Calculated properties

PtSi2As2 [Cc]
functional: r2SCAN+rVV10
crystal density: 7.24 g cm⁻³
energy relative to the most stable decomposition products: 19 meV atom⁻¹
energy of cohesion: 4.76 eV atom⁻¹

La2Zr3Si4 [P21/c]
functional: r²SCAN
heat of formation: -0.9 eV atom⁻¹

PbLaO2Cl [Cmcm]
functional: r²SCAN
r2SCAN high-frequency relative permittivity: 4.65

lithium manganese silicate [P21]
functional: r2SCAN+U
average volume per atom: 11 A^3/atom
measured: Li2MnSiO4 (Pmn21): volume 10.52 Å³/atom (295 K, diffraction)

Sr2MnAlO5 [Ima2]
functional: r²SCAN
crystal density: 4.77 g cm⁻³
energy of cohesion: 5.68 eV atom⁻¹

Ra5Bi2O9Cl2 [R-3m]
functional: r2SCAN with spin-orbit coupling
r2SCAN spin splitting at the valence band maximum: 0.000 meV
Rashba parameter at the VBM (r2SCAN): 0.00 eV Å
r2SCAN spin splitting at the conduction band minimum: 0.000 meV
αR (CBM, r2SCAN): 0.00 eV Å
valley splitting energy at the top of the valence band with the r2SCAN meta-GGA: 0.000 meV

CaPb2IrO6 [P21/c]
functional: r²SCAN
crystal density: 8.84 g cm⁻³
energy of cohesion: 4.71 eV atom⁻¹
N(EF): 0.037 per eV per atom

LuHf2TaO8 [P2]
functional: DD-r2SCANH with spin-orbit coupling
offset of the lowest direct gap above the band gap computed with DD-r²SCANH: 0.02 eV

Zr3SnH [Pm-3m]
functional: r²SCAN
crystal density: 7.26 g cm⁻³
energy relative to the most stable decomposition products: 34 meV atom⁻¹
energy of cohesion: 5.03 eV atom⁻¹
N(EF): 1.17 per eV per atom

CoAl3O6 [R-3]
functional: r2SCAN+U
heat of formation: -2.8 eV atom⁻¹

2H-LiTaS2 [P63/mmc]
functional: r2SCAN+rVV10
crystal density: 6.75 g cm⁻³
energy relative to the most stable decomposition products: -55 meV atom⁻¹
energy of cohesion: 5.49 eV atom⁻¹

Tl4Cu3F12 [Immm]
functional: r²SCAN
calculated Eg: 0.2 eV

β-manganese pyrovanadate
functional: HSE
magnetization M: 0.0 μ_B/atom

Cs2PtAu2(CN)4 [C2/m]
functional: r2SCANh
average volume per atom: 26 A^3/atom

NaTbSe2 [R-3m]
functional: HSE
remark: 4f levels left out
calculated min. direct gap: 3.60 eV

Mn2FeSn3 [Cmmm]
functional: GGA-PBE
heat of formation: 0.0 eV atom⁻¹